InGaN2 [I-42d] by G₀W₀@r2SCAN -> calculated Eg^G₀W₀ 1.54 eV [measured: In0.5Ga0.5N (alloy, wurtzite, P63mc): band gap 1.75 eV (film, 295 K, optical absorption)]
Cs2CaZrO4 [P2/c] by G₀W₀@r2SCAN -> calculated Eg^G₀W₀ 4.69 eV
wurtzite CdTe [P63mc] by G₀W₀@r2SCAN -> calculated Eg^G₀W₀ 1.85 eV [measured: CdTe (P63mc): band gap 1.47 eV (film, UV-Vis absorption)]
Ba3Ta2O8 [#166] by G₀W₀@r2SCAN -> calculated Eg^G₀W₀ 6.74 eV
Na6Ca(SO4)4 [#5] by G₀W₀@r2SCAN -> calculated Eg^G₀W₀ 9.37 eV
RbTaNb2O8 [#63], atoms: as cut by G₀W₀@r2SCAN -> calculated Eg^G₀W₀ 4.70 eV
Li4Zn2InSbS8 [#16] by G₀W₀@r2SCAN -> calculated Eg^G₀W₀ 3.38 eV
Ba3As2S6 [#161], against: CdTe by G₀W₀@r2SCAN -> calculated Eg^G₀W₀ 3.48 eV
CaPb2ZnTe2O12 [P-3] by G₀W₀@r2SCAN -> calculated Eg^G₀W₀ 3.09 eV
Sn3GeS8 [P2/m] by G₀W₀@r2SCAN -> calculated Eg^G₀W₀ 2.30 eV
cadmium hydroxyfluoride (Cd(OH)F) [#186] by G₀W₀@r2SCAN -> calculated Eg^G₀W₀ 4.96 eV
InGa3(BO3)4 [R32] by G₀W₀@r2SCAN -> calculated Eg^G₀W₀ 5.37 eV
TiSi(P2O7)2 [#147] by G₀W₀@r2SCAN -> calculated Eg^G₀W₀ 6.27 eV
ZnSbO3F [#8] by G₀W₀@r2SCAN -> calculated Eg^G₀W₀ 3.70 eV
barium yttrium oxide (BaY2O4) [#59] by G₀W₀@r2SCAN -> calculated Eg^G₀W₀ 5.69 eV
K2AlICl4 [Pbcm] by G₀W₀@r2SCAN -> calculated Eg^G₀W₀ 6.11 eV